Calculated properties

Calculations on triclinic Ga4B2Sb3P3 (#1) with HSEsol (remark: doubtful: the k-points may have missed a band edge, or a crossing of bands) yield a theoretical bandgap energy of 0.52 eV.
Calculations on a (10-10) film of AuAgSn2 (~7 Å thick, outermost Sn replaced by Pd) with DFT (LDA) yield a theoretical bandgap energy of 0.00 eV.
With DFT-PBE, we obtain for the (010) orthorhombic ZrGa2 surface (#65) (13.0 Å thick film) a theoretical bandgap energy of 0.00 eV.
Calculations on the (001) surface of CdO (Fm-3m) (20.9 Å film) with DFT (LDA) yield a theoretical bandgap energy of 0.00 eV. Experiment gives bulk CdO (Fm-3m) an optical gap of 2.3 eV (direct).
Calculations on monoclinic HfPt3Se8 (#10) with PBE+D3(BJ) yield a theoretical bandgap energy of 0.00 eV.
With DFT (LDA), we obtain for rhombohedral Bi2Te3 (#166) a theoretical bandgap energy of 0.15 eV. Experiment gives it a band gap of 0.15 eV (tellurobismuthite).
Calculations on a sheet of rhombohedral InSe (#160) (1 layer thick) with HSE06@PBE yield a theoretical bandgap energy of 2.38 eV. Measurements on InSe (gamma, layered, R3m) find an optical gap of 1.55 eV (few layers, 4 layers, 300 K, photoluminescence).
With DFT-HSE06, we obtain for the (001) surface of HfTiO4 (C2/m) (12.9 Å film) a theoretical bandgap energy of 4.81 eV. Experimentally, HfTiO4 (orthorhombic, Pbcn) has an optical gap of 3.42 eV (film, annealed, indirect allowed transition, XPS Hf:Ti 0.38:0.62, optical absorption).
With DFT-PBEsol, we obtain for cubic KNaTe (#216) a theoretical bandgap energy of 2.04 eV.
Calculations on monoclinic GaAlAsP (#6) with HSEsol yield a theoretical bandgap energy of 1.81 eV.
With DFT-r2SCAN, we obtain for orthorhombic TiSnS4 (#74) a theoretical bandgap energy of 0.16 eV.
With revPBE, we obtain for a (010) film of Zr3RuW2Si3 (~12 Å slab cut parallel to {10-10} of the hexagonal parent structure, with Ti occupying the outermost Si sites) a theoretical bandgap energy of 0.00 eV.